First-principles data

## Na2SnGeCl6 (R3)
HISS results
atomic volume: 31 A^3/atom

## Zn3TeS2 (No. 24), biaxial ε∥ = +3%, (001) plane
PBEsol results
atomic volume: 20 A^3/atom

## Mn2AlB2 MAB phase, biaxial ε∥ = +1%, (001) plane
r2SCAN results
atomic volume: 9 A^3/atom
lab value: unstrained Mn2AlB2 (Cmmm): volume 9.35 Å³/atom (diffraction)

## TiPtGe (No. 187)
r²SCAN+rVV10 results
atomic volume: 15 A^3/atom

## Ga2Se2S (No. 8)
HSE06+D3(BJ) results
atomic volume: 21 A^3/atom

## RhCu (No. 38)
optPBE-vdW results
atomic volume: 13 A^3/atom

## Ca2SeH2 (No. 139)
PBEsol results
atomic volume: 16 A^3/atom

## ZrCu3S4 (No. 215)
PBEsol results
atomic volume: 20 A^3/atom

## VNO5 (No. 129)
vdW-DF2 results
atomic volume: 11 A^3/atom

## Pd6TeSe3 (R3)
TM results
atomic volume: 19 A^3/atom

## MoSi2-type Au2Al, uniaxial strain ε = +1.6% along [110]
EAM (force field) results
atomic volume: 17 A^3/atom

## Mg4Ag3Ga (No. 123)
r2SCAN results
atomic volume: 18 A^3/atom

## HgTl2PbCl4 (No. 12), biaxial ε∥ = -3%, (100) plane
r2SCAN results
atomic volume: 31 A^3/atom

## MgLaPtAu (No. 160)
PET-MAD-S 1.6 (machine-learned potential) results
atomic volume: 22 A^3/atom

## MgLi2SnSSe3 (No. 8)
BEEF-vdW results
atomic volume: 25 A^3/atom

## Rb3P (No. 194)
PBEsol results
atomic volume: 39 A^3/atom

## Be2C3 (No. 58), uniaxial strain ε = +1.2% along [010]
PET-OMAD-S (machine-learned potential) results
atomic volume: 8 A^3/atom

## rutile RuO2, uniaxial strain ε = +1.5% along [100]
r²SCAN+SOC results
atomic volume: 10 A^3/atom
lab value: unstrained RuO2 (P42/mnm): volume 10.46 Å³/atom (diffraction)

## NiCu2Pt (No. 123)
PBEsol results
atomic volume: 12 A^3/atom

## Ba3Ti2O7 (No. 42), under an applied pressure of 2.5 GPa
MACE-MPA-0 (machine-learned potential) results
atomic volume: 15 A^3/atom

## MoAl3 (No. 194)
vdW-DF3-opt2 results
atomic volume: 15 A^3/atom
lab value: MoAl3 (Cm): volume 15.11 Å³/atom (diffraction)

## ordered In0.75Al0.25N (No. 160)
SOGGA results
atomic volume: 14 A^3/atom

## Cu2IrHg (P4/mmm)
HSE03 results
atomic volume: 14 A^3/atom

## Zr2Al3Ge (No. 25)
PBEsol results
atomic volume: 18 A^3/atom

## alpha-PbO2-type GeO2, biaxial ε∥ = +0.75%, (001) plane
rigid-ion Morse (force field) results
atomic volume: 9 A^3/atom
lab value: unstrained GeO2 (P42/mnm): volume 9.20 Å³/atom (diffraction)

## alpha-O, under an applied pressure of 3 GPa
BLYP+D3 results
atomic volume: 14 A^3/atom

## Ag2WS4 (I-42m)
r²SCAN+rVV10 results
atomic volume: 24 A^3/atom

## Mn2RhB2 (No. 65)
r²SCAN+rVV10 results
atomic volume: 10 A^3/atom

## LiCu2BiS4 (No. 121), biaxial ε∥ = +0.75%, (001) plane
r2SCAN results
atomic volume: 21 A^3/atom

## Mg3ZnSTe3 (R3m)
HSE06 results
atomic volume: 30 A^3/atom

## NaLiAg2Sr2S4 (No. 8)
BEEF-vdW results
atomic volume: 23 A^3/atom

## NbS (P-6m2)
MS-PBEl results
atomic volume: 15 A^3/atom
lab value: volume 15.55 Å³/atom (diffraction)